Calculated properties

When HfZrTa4Mo2C6 (Pm) (+0.75% biaxial strain in the (010) plane) is calculated with HSE12s, the calculated band-gap energy is 0.00 eV. We ran HSE06 on CuAuBr₆ (R3̄, rhombohedral) (remark: doubtful) and found that its calculated band-gap energy is 0.41 eV. When GeSnSTe (R3m, rhombohedral) (+3.6% shear strain between [11-20] and [0001]) is calculated with r²SCAN, the calculated band-gap energy is 0.45 eV. We ran GW (G0W0 from r²SCAN) on CdCu₂SiS₄ (I4̄2m, tetragonal) and found that its calculated band-gap energy is 1.76 eV. In experiments on CdCu2SiS4 (wurtz-stannite, Pmn21), the band gap is 2.45 eV (300 K, indirect). We ran HSE06 on Zn₃Pt₁₂Cr (P4/mmm, tetragonal) (-0.5% biaxial strain in the (001) plane) and found that its calculated band-gap energy is 0.00 eV. We ran r²SCAN+D3(BJ) on Pt₄SnS₇Se₃ (P3m1, trigonal) (at 3 GPa) and found that its calculated band-gap energy is 0.00 eV. When Cr6CoRh (P-4m2) is calculated with optPBE-vdW (remark: doubtful), the calculated band-gap energy is 0.00 eV. When ordered CuI₀.₇₅Cl₀.₂₅ (P4̄3m, cubic) (-1.5% biaxial strain in the (001) plane) is calculated with GFN1-xTB (tight binding), the calculated band-gap energy is 2.30 eV. When TaAg₂LiSe₄ (I4̄, tetragonal) is calculated with HSE06, the calculated band-gap energy is 1.96 eV. When Al₂In₆O (Fm3̄m, cubic) (on the lattice of Y6Al2O) is calculated with HSE06, the calculated band-gap energy is 0.00 eV. When WP (Fm3̄m, cubic) is calculated with HSEsol, the calculated band-gap energy is 0.00 eV. In the lab, WP (B31, Pnma) shows a band gap of 0 eV (a metal, no gap). We ran MN12-SX on Cu₃Ge (Pm3̄m, cubic) and found that its calculated band-gap energy is 0.00 eV. We ran HSE12s on NaHg2GaS4 (Ama2) and found that its calculated band-gap energy is 1.57 eV. When ZnMg₃S₃Te (Pm, monoclinic) is calculated with r²SCAN, the calculated band-gap energy is 2.61 eV. When AgAlO2 (R-3m) (on the lattice of AgGaO2) is calculated with HSE06, the calculated band-gap energy is 2.61 eV. In experiments on unstrained AgAlO2 (R-3m), the optical gap is 3.6 eV (powder, diffuse reflectance). When CdCs₄As₂ (R3̄m, rhombohedral) is calculated with HISS, the calculated band-gap energy is 1.29 eV. When C₄H₅NO₃ (P2₁2₁2₁, orthorhombic) (at 4 GPa) is calculated with r²SCANh, the calculated band-gap energy is 5.36 eV. We ran optB86b-vdW on FeZr₂Si₃ (P6₃/mmc, hexagonal) and found that its calculated band-gap energy is 0.00 eV. We ran HSE06+D3 on Ga₂Bi₂Te₃S₃ (Pm, monoclinic) (on the lattice of Bi2In2Te3S3) and found that its calculated band-gap energy is 0.59 eV. When C₈H₅ClN₄ (P1̄, triclinic) (at 1.5 GPa) is calculated with HISS, the calculated band-gap energy is 3.85 eV. We ran HSE06 on IrMo₂O₆ (P3̄m1, trigonal) (remark: not the ground state) and found that its calculated band-gap energy is 0.00 eV. When Al₂Fe₅Si (Fmmm, orthorhombic) is calculated with vdW-DF-cx, the calculated band-gap energy is 0.00 eV. When Fe6AlGe (P-6m2) (spins alternating (0001) planes) is calculated with HSE06, the calculated band-gap energy is 0.00 eV. We ran HSEsol on Al₂PtCo₂IrMn₂ (P4̄m2, tetragonal) and found that its calculated band-gap energy is 0.00 eV.